trigonal In3B3N4P2 in P3m1 by rev-vdW-DF2 => mass per unit volume 5.079 g/cm3, average nearest-neighbor distance ⟨dNN⟩ 2.032 angstrom, a-axis length 2.936 angstrom, length of lattice vector c 21.68 angstrom, average distance from the In site to its first coordination shell 2.222 angstrom
orthorhombic CdGeO2 in Pnma by HSE06@PBE => computed Eg^dir 2.891 eV
AlSb in F-43m, -3% uniaxial strain along [001] by SevenNet-0 (machine-learned potential) => average volume per atom 30.0 Å^3/atom; vs measured: unstrained AlSb (F-43m): volume 28.86 Å³/atom (diffraction)
monoclinic tungsten titanium oxide WTiO4 in P2_1/c, +2% strain along the [100] axis, no transverse cell relaxation by DFT-PBE => computed band-gap energy 0.00 eV
trigonal magnesium cadmium oxide MgCd7O8 in P3m1 by DFT-PBE => mass per unit volume 5.905 g/cm3, average nearest-neighbor distance ⟨dNN⟩ 2.181 angstrom, a-axis length 3.621 angstrom, length of lattice vector c 23.26 angstrom, ⟨dNN⟩ (Cd site, 4-fold coordination) 2.222 angstrom
orthorhombic Au-Cu-Al compound AuCuAl4 in Cccm by DFT-PBEsol => average volume per atom 15.8 Å^3/atom
rock-salt SnS in Fm-3m, at a pressure of 2 GPa by DFT (LDA) => computed band-gap energy 0.00 eV; vs measured: SnS (α, herzenbergite) at ambient pressure: band gap 1.1 eV (bulk)
alpha2-Ti3Ga, +1.5% strain along the [11-20] axis, no transverse cell relaxation by PET-MAD-S 1.6+D3(BJ) (machine-learned potential) (remark: without LO-TO splitting) => ω_max(Γ) 284 cm^-1
tetragonal hafnium zirconium cobalt boride HfZrCo6B in P4mm, (100) plane strained biaxially by -2.4% by DFT-PBE => computed band-gap energy 0.00 eV
orthorhombic lanthanum antimonide LaSb2 in Cmce, (001) plane strained biaxially by +2.4% by DFT-PBEsol => average volume per atom 30.0 Å^3/atom
MnNbC2 in Amm2 by PW91 => mean density of states in a window of roughly ±0.2 eV centred on EF 0.512 states/eV per atom, ⟨vF⟩ 3.660 10⁵ m/s, spin polarization P close to the Fermi level -30.28 %, maximum site-projected spin moment 1.020 μB
trigonal PbCaSb4O12 in P-31m, ε_[1-100] = -1%, uniaxial by DFT-PBEsol => strain energy per atom 0.691 meV/atom, uniaxial stress σ (positive in tension) -1.672 GPa
GeS, 2D slab, biaxial in-plane strain ε = +0.5% by DFT-PBEsol => VBM depth below vacuum 4.67 eV
Na5Cl4Br in R-3m, -2.25% biaxial strain in the (0001) plane, other dimensions held by PBEsol0 => computed band-gap energy 6.22 eV
rhombohedral scandium gallium boride ScGa3B3 in R3m by DFT-PBEsol => ΔHf 0.28 eV per atom
X1-Lu2SiO5, -2.25% (001) biaxial strain, out-of-plane dimension fixed by DFT-PBE => effective mass of electrons 0.51 m0
orthorhombic In3P2Sb in Imm2 by PET-OMat-S (machine-learned potential) => average volume per atom 29.5 Å^3/atom
rhombohedral Ni-Ag-Au-Sn compound Ni4AgAuSn2 in R3m by DFT-r2SCAN (remark: doubtful: it includes the strain energy of another functional's geometry) => ΔHf 0.11 eV per atom
α-Si3N4 in P31c, -1.5% biaxial strain in the (11-20) plane by GFN1-xTB (tight binding) => effective mass of electrons 0.84 m0; vs measured: Si3N4 (amorphous): electron mass 0.5 m_e (film, approximate value)
rhombohedral IrRu3GeSi3 in R3, at a pressure of 4.5 GPa by PET-MAD-S 1.6 (machine-learned potential) => average volume per atom 13.2 Å^3/atom
monoclinic CsReN2F2 in C2/c, ε_[100] = +1%, uniaxial by DFT-PBEsol => a-axis length 9.311 angstrom, unit-cell edge length b 7.968 angstrom, length of lattice vector c 6.509 angstrom, mass per unit volume 5.660 g/cm3, average nearest-neighbor distance ⟨dNN⟩ 2.013 angstrom, shortest N–neighbor distance in the first coordination shell 1.744 angstrom
hexagonal Be3TlPBi2 in P-6m2 by DFT-PBEsol => mean density of states in a window of roughly ±0.2 eV centred on EF 0.360 states/eV per atom
high quartz (SiO2), (0001) plane strained biaxially by -2% by HSE06@PBE => computed band-gap energy 7.39 eV; vs measured: unstrained SiO2 (α-quartz, P3121): band gap 8.9 eV
copper aluminum telluride CuAlTe2, 2D slab by GLLB-SC => effective mass of electrons 0.20 m0